Computed values

When Hf3SnS8 [P2/m] is calculated with DFT-LDA, the theoretical E$_{gap}$ is 0.34 eV. When the (0001) surface of Rh2In3 [P-3m1] (21.9 Å film) is calculated with TASK, the theoretical E$_{gap}$ is 0.00 eV. When TaSn$_2$S$_6$ [No. 12] is calculated with DFT-LDA, the theoretical E$_{gap}$ is 0.00 eV. We ran r²SCAN+D3(BJ)-ATM on the hexagonal Be$_3$N$_2$(10$\bar{1}$0) surface (film thickness 4.9 Å) and found that its theoretical E$_{gap}$ is 3.27 eV. Experiment gives Be3N2 (Ia-3) a band gap of 3.8 eV (film, ellipsometry).